DFT results

DFT-r2SCAN predicts that the (110) surface of SrAg2Ga in Pnma has a surface energy of 0.73 J m⁻². DFT-r2SCAN gives a neutral carbon monovacancy in orthorhombic Ti3VC4 in Cmmm a total magnetic moment difference (cell with one vacancy minus perfect cell) of 0.00 μB. DFT-r2SCAN gives cubic TiCo4Ga3 in Im-3m a net magnetization of 0.00 Bohr magnetons per atom. G0W0 from r2SCAN, before the exciton predicts that β-Sr2SiO4 has a theoretical G₀W₀ quasiparticle gap (excitonic effects neglected) of 7.50 eV. G0W0 from r2SCAN gives orthorhombic InS (start: r²SCAN) a lowest direct QP gap from one-shot GW starting from r2SCAN of 2.52 eV and an E_g,dir − E_g (G0W0 on r2SCAN) of 0.57 eV. In the lab, it shows a smallest direct gap of 2.58 eV (orthorhombic, single crystal, 10 K, optical absorption). r2SCAN+rVV10 predicts that Hf4BN3 in R-3m has a formation energy per atom of -1.66 eV atom⁻¹. DFT-r2SCAN predicts that Al2Se2S in Cc has a shear elastic modulus of 24 GPa and an E of 57 GPa. DFT-r2SCAN gives the (321) facet of cubic DyTl in Pm-3m a surface energy of 0.90 J m⁻².